Computed values

Ti2ZrMoSe8 (space group C2/m) by HISS => magnetization M 0.18 Bohr magnetons per atom
ScFeO3 (space group P4mm) by r2SCAN+rVV10 => magnetization M 0.00 Bohr magnetons per atom
BaAl2Fe2O7 (space group P6_3/m), P = 4.5 GPa by r2SCAN+SOC => magnetization M 0.83 Bohr magnetons per atom
Y5CoPd4 (space group P4/mmm) by HSE06 => magnetization M 0.08 Bohr magnetons per atom
infinite-layer PrNiO2 by PBEsol => magnetization M 0.47 Bohr magnetons per atom
LaFeC2 (space group Cc), in the CeFeC2 lattice by HSE06 => magnetization M 0.36 Bohr magnetons per atom
KGdO2 (space group R-3m) by PBEsol => magnetization M 1.75 Bohr magnetons per atom
TiMnFePt (space group Pmmm), [001] axis strained by +2.4%, remaining dimensions unchanged by r2SCAN (remark: doubtful) => magnetization M 1.23 Bohr magnetons per atom
manganese aluminum (MnAl) (space group P4/mmm), [001] axis strained by -2.25%, remaining dimensions unchanged by PBEsol => magnetization M 1.12 Bohr magnetons per atom
ZrVFe3Co (space group R3m), on the lattice of ZrNbFe3Co by MS-PBEl => magnetization M 0.46 Bohr magnetons per atom
CeRu2As2 (space group I4/mmm), +2% biaxial strain in the (001) plane, other dimensions held by r2SCAN => magnetization M 0.14 Bohr magnetons per atom [observed: unstrained CeRu2As2 (I4/mmm): saturation moment per atom = 0.234 μB (powder, in a saturating field, along c, 2 K, high-field magnetisation along the easy axis)]
Pt4Ni3Sn (space group I4/mmm), moments aligned ferromagnetically by HSE06 => magnetization M 0.52 Bohr magnetons per atom
RbNiF6 (space group R-3m) by LDA => magnetization M 0.12 Bohr magnetons per atom
TaNi3 (space group Pm-3m), in the TaRh3 lattice by MS2 => magnetization M 0.26 Bohr magnetons per atom
Ti4Fe2IrRh (space group P4/mmm) by N12 => magnetization M 0.17 Bohr magnetons per atom
FeRh2Ge (space group I4/mmm), collinear up-up-down state by r2SCAN => magnetization M 0.34 Bohr magnetons per atom [observed: FeRh2Ge (L21 type, tetragonally distorted, I4/mmm): saturation moment per atom = 0.547 μB (77 K, in 3 kOe field, may be unsaturated)]
MnFe2Al4 (space group R-3m), at 20 GPa by PBEsol (remark: doubtful) => magnetization M 0.00 Bohr magnetons per atom
TaVSi6C8 (space group Pm) by PBEsol => magnetization M 0.05 Bohr magnetons per atom
Ge2MnSe4 (space group C2/m), collinear up-up-down state by BEEF-vdW => magnetization M 0.10 Bohr magnetons per atom
LaMoO4 (space group I4_1/amd), in the GdMoO4 lattice by r2SCAN => magnetization M 0.17 Bohr magnetons per atom
Mg2NiGaO6 (space group R3), on the lattice of Mg2PtGaO6 by SCAN => magnetization M 0.10 Bohr magnetons per atom
CoLa2MnO6 (space group R-3) by r2SCAN => magnetization M 0.60 Bohr magnetons per atom [observed: CoLa2MnO6 (P21/c): saturation moment per atom = 0.568 μB (powder, 5 K, vibrating-sample magnetometry at 5 T)]
MnPd3Ni4 (space group Immm), in the MnPd3Cu4 lattice by r2SCAN => magnetization M 1.02 Bohr magnetons per atom
AgNiI4 (space group C2) by WC => magnetization M 0.00 Bohr magnetons per atom